Calculated properties

With r2SCAN+D3(BJ), we obtain for Ga5PAs4 (R3m) (+2% biaxial strain in the (0001) plane) an electron band mass of 0.04 m_e.
With rev-vdW-DF2, we obtain for HfO2 (P42/nmc) (+1.5% biaxial strain in the (001) plane) a calculated E_gap of 4.41 eV. Experimentally, unstrained HfO2 (amorphous) has a band gap of 5.7 eV (electron energy loss spectroscopy).
With MS2, we obtain for zinc-blende AlAs (F-43m) (at 3 GPa) a directionally averaged hole effective mass (harmonic mean) of 0.295 m_e.
With GGA-PBE, we obtain for tetragonal CsRbMnCl4 (I4mm, #107) (collinear AFM, moments changing sign from one (110) plane to the next) a crystallographic density D_x of 3.123 g/cc and an average nearest-neighbour interatomic distance of 2.793 angstrom.
With MACE-MPA-0 (machine-learned potential), we obtain for monoclinic Li2AgAl3O6 (C2/m, #12) ((001) plane strained biaxially by -0.8%) a mean atomic volume of 9.4 Å³/atom.
Calculations on orthorhombic InB7P8 (Imm2, #44) with SevenNet-l3i5 (machine-learned potential) (remark: doubtful: it includes the strain energy of another functional's geometry) yield an E_form of 0.33 eV/atom.
With PBE0@PBE, we obtain for orthorhombic ZrGe2SiO8 (Pmmm, #47) a calculated E_gap of 3.85 eV.
Calculations on monoclinic YSc2AlN4 (P2/m, #10) with GGA-PBE (remark: doubtful: it includes the strain energy of another functional's geometry) yield an E_form of -1.72 eV/atom.
Calculations on hexagonal FeBC (P63mc, #186) (keeping the OsBC lattice) with GGA-PBEsol yield a DOS within ~0.2 eV of E_F of 0.279 states/eV per atom, a spin polarization ratio near the Fermi energy of -43.87 % and a highest spin magnetic moment among all atomic sites of 2.827 μ_B.
With HSEsol, we obtain for a two-dimensional crystal of P2Se3 (uniaxial ΔL/L_0 = +2% along the in-plane direction orthogonal to a shortest lattice vector) a calculated E_gap of 2.57 eV.
Calculations on beta-Si3N4 (external pressure of 20 GPa) with HSE06@PBE yield a calculated minimum direct band gap of 6.297 eV. As measured, Si3N4 (cubic spinel, Fd-3m) at ambient pressure has a band gap of 4.8 eV (powder, soft X-ray absorption and emission spectroscopy).
With GGA-PBE, we obtain for a sheet of SnO (+4.8% uniaxial strain along a shortest lattice vector, other dimensions held) an average nearest-neighbour interatomic distance of 2.256 angstrom, a vertical distance between the top and bottom atoms of 2.292 angstrom, a shortest center-to-vertex distance in the O coordination polyhedron of 2.256 angstrom and a maximum first-shell O–neighbour separation r_max of 2.291 angstrom.
Calculations on cubic CoRu2O4 (Fd-3m, #227) with PET-OMat-S (machine-learned potential) yield a shear modulus (VRH average) of 10.76 GPa, a VRH Young's modulus of 31.61 GPa, a c11 of 185.5 GPa, a c12 of 161.2 GPa, a c44 of 9.91 GPa and an isotropic Poisson ratio (VRH) of 0.469.
Calculations on DyNiSb (F-43m) with GGA-PBE yield a DOS within ~0.2 eV of E_F of 4.993 states/eV per atom, an average Fermi velocity of 0.232 10⁵ m/s, a spin polarization ratio near the Fermi energy of -98.56 % and a highest spin magnetic moment among all atomic sites of 4.819 μ_B.
With PET-OMat-S (machine-learned potential), we obtain for NbAl (P-6m2) a lowest q = 0 optical phonon frequency ν_opt (minus sign if imaginary) of 204.0 cm^-1.
Calculations on rock-salt AlN ((111) plane strained biaxially by -0.8%) with PET-MAD-S 1.6 (machine-learned potential) yield a lowest q = 0 optical phonon frequency ν_opt (minus sign if imaginary) of 467.0 cm^-1.
Calculations on Cu2ZnPbS4 (I-42m) with DFT-LDA yield an E_form of -0.46 eV/atom.
With DFT-LDA, we obtain for fluorite TiO2 (Fm-3m, #225) an electron band mass of 0.65 m_e. Experiment gives TiO2 (anatase, I41/amd) an electron mass of 1 m_e (approximate).
With PET-OMat-S (machine-learned potential), we obtain for tetragonal Hf3ZrN4 (I4/mmm, #139) ((110) plane strained biaxially by +2.4%) a mean atomic volume of 12.1 Å³/atom.
With HSEsol, we obtain for tetragonal HgBa2CoO4 (P4/mmm, #123) ([100] axis strained uniaxially by +1.5%) a calculated E_gap of 0.00 eV.
Calculations on Ga6PN5 (P31m) with GGA-PBEsol (remark: without LO-TO splitting) yield an ω_max(Γ) of 647 cm^-1.
Calculations on monoclinic Zr2Ti2Pt3Si5 (C2, #5) with r²SCAN yield an E_form of -0.57 eV/atom.
Calculations on CaMnAsBi (I4/mmm) with GGA-PBE yield an E_form of -0.52 eV/atom.
With MACE-MPA-0 (machine-learned potential), we obtain for monoclinic CaIn2C2 (P2/m, #10) an E_form of 0.80 eV/atom.